* HfZrN2 in P4/mmm, (110) surface, 6.8 Å film: PBE E_vac − EF 2.13 eV
* orthorhombic CN3Ta2W2 in Imm2, (100)-oriented surface, 5.8 Å film: r2SCAN E_vac − EF 4.60 eV
* monoclinic ordered In0.4Ga0.4Al0.2As in Cm, (010)-oriented surface, 8.2 Å film: LDA ionization potential 5.22 eV
* trigonal In3Pd2 in P-3m1: PBE E_f -0.47 eV atom⁻¹ [experimental value: formation enthalpy -285 kJ/mol, or -0.5908 eV/atom (300 K, high-temperature direct drop calorimetry)]
* hexagonal AgRu in P-6m2, (11-20)-oriented surface, 8.1 Å film: r2SCAN (remark: doubtful: it includes the strain energy of another functional's geometry) surface energy σ 1.34 J/m2
* monoclinic Cd2Ni3Sn2 in C2/m: PBE unit-cell edge length a 12.24 angstrom, unit-cell parameter b 4.226 angstrom, c lattice constant 5.120 angstrom, D_calc 8.342 g/cm^3, mean NN distance 2.582 angstrom, β (conventional cell) 106.4 deg
* ilmenite-type ZnSnO3 in R-3: SCAN (remark: doubtful: it includes the strain energy of another functional's geometry) E_f -1.77 eV atom⁻¹
* monoclinic BiS2Sb3Te4 in Cm, Pb at the Sb position (site 3 of 3), 1 in 9: PBE+D3(BJ) (remark: doubtful) M_tot per cell 0.382 μB, highest spin moment of any atom 0.023 μB
* orthorhombic FeInS4Sc in Imma: PBE average DOS within approximately ±0.4 eV of the Fermi level 0.406 states/eV per atom, spin polarization near the Fermi level -98.06 %, highest spin moment of any atom 3.184 μB, ΔH_mix relative to FeIn2S4 (Fd-3m) and FeSc2S4 (Fd-3m) 18.01 meV per atom
* trigonal HfN3TiZr in P3m1, neutral Zr vacancy, 24-atom cell, from the pure elements: r2SCAN formation energy 2.39 eV
* Cd6SnSb in P4/mmm: PET-MAD-S 1.6 (machine-learned potential) elastic stiffness constant C11 54.00 GPa, elastic stiffness constant C12 30.44 GPa, elastic stiffness constant C13 42.62 GPa, elastic stiffness constant C33 77.25 GPa, elastic stiffness constant C44 -7.00 GPa
* tetragonal AsY in I4/mmm: PBE average DOS within approximately ±0.4 eV of the Fermi level 0.126 states/eV per atom, direction-averaged Drude plasma frequency 2.249 eV, ħω_p,ab 2.237 eV, c-axis Drude plasma frequency 2.273 eV, ρ0λ averaged over transport directions 67.47 10⁻¹⁶ Ω m², basal-plane ρλ 68.05 10⁻¹⁶ Ω m²